First-principles data

rhombohedral ZrTi3S8 in R-3m, rhombohedral by PBEsol+DMFT => computed band gap 0.00 eV
monoclinic Co2Fe3 in C2/m, monoclinic, +2.4% biaxial strain in the (001) plane by DFT-HSE06 => computed band gap 0.00 eV
rhombohedral Sb2S2Se in R-3m, rhombohedral, -1.5% biaxial strain in the (0001) plane by optB86b-vdW => computed band gap 0.39 eV [measured: Sb2S2Se (alloy, Pnma): band gap 1.42 eV (film, optical transmission)]
orthorhombic HgCd3S2Se2 in Pmm2, orthorhombic, on the lattice of HgMg3S2Se2 by DFT-HSE06 => computed band gap 1.40 eV
scheelite-type BaMoO4 in I41/a, +0.8% uniaxial strain along [100] by DD-r2SCANH => computed band gap 7.04 eV [measured: unstrained BaMoO4 (scheelite, I41/a): optical gap 4.47 eV (powder, ball-milled 30 min at 850 rpm, crystallite size 27 nm, UV-Vis absorption)]
monoclinic AgNCO in P21/m, monoclinic, +2% biaxial strain in the (001) plane by r2SCAN+D3(BJ) => computed band gap 3.34 eV
antifluorite lithium telluride in Fm-3m, cubic, -1.5% biaxial strain in the (001) plane, other dimensions held by v2-sregTM => computed band gap 2.59 eV
rhombohedral Ag2SrSnCl6 in R3, rhombohedral by DFT-HSE06 => computed band gap 4.28 eV